Cu2Ta3NbO11 [Cc]; r2SCAN+U; volume: 12.3 Å³ per atom
RbAl3GeSb2 [Ama2]; hybrid DFT (HSE06); volume: 29.9 Å³ per atom
Sr3Hf2O7 [Cmc21]; hybrid DFT (HSE06); volume: 14.6 Å³ per atom
BaLa4Ti4O15 [P3c1]; DFT (r2SCAN); volume: 12.7 Å³ per atom
ReOs2GaGe4 [P-4n2]; DFT (r2SCAN); volume: 15.2 Å³ per atom
Si3N4 [P3]; DFT (r2SCAN); volume: 10.4 Å³ per atom [experiment: Si3N4 (P63/m): volume = 10.39 Å³/atom (150 K, diffraction)]
Ta3O [R-3c]; DFT (r2SCAN); volume: 14.7 Å³ per atom
Sn2OIF [Ccc2]; DFT (r2SCAN); volume: 22.5 Å³ per atom
La3Cu3Bi4 [I-43d]; DFT (r2SCAN); volume: 25.6 Å³ per atom
NiBe2 [Fd-3m]; DFT (r2SCAN); volume: 8.3 Å³ per atom
Ru2B [P63/mmc]; DFT (r2SCAN); volume: 11.3 Å³ per atom
Cs2Hg2CdGeTe6 [C2/c]; r2SCAN+rVV10; volume: 39.0 Å³ per atom
MgMn4S5 [I4/mmm]; DFT (r2SCAN); volume: 17.3 Å³ per atom
calcite-type TmBO3; hybrid DFT (HSE06); volume: 11.4 Å³ per atom [experiment: TmBO3 (P63/mcm): volume = 10.88 Å³/atom (diffraction)]
Cu3Zn2Ga [P3m1]; DFT (r2SCAN); volume: 12.8 Å³ per atom
BaSrTiSnO6 [F-43m]; PBE0; volume: 12.9 Å³ per atom
Cr5C4N [Amm2]; DFT (PBEsol); volume: 8.0 Å³ per atom
AlSi4C4N [P3m1]; DFT (r2SCAN); volume: 10.4 Å³ per atom
Li2SrMgF6 [R3]; DFT (r2SCAN); volume: 11.3 Å³ per atom
Cs2RbCuSiTe4 [Cm]; DFT (r2SCAN); volume: 41.8 Å³ per atom
Y3CuH4 [P4/mmm]; MS2; volume: 14.0 Å³ per atom
ordered Ge0.5Si0.5 [P21]; hybrid DFT (HSE06); volume: 21.4 Å³ per atom
Cs3AsTe3 [R3m]; r2SCAN+rVV10; volume: 43.7 Å³ per atom
Zr3S4 [R3m], no spin; DFT (r2SCAN); volume: 20.3 Å³ per atom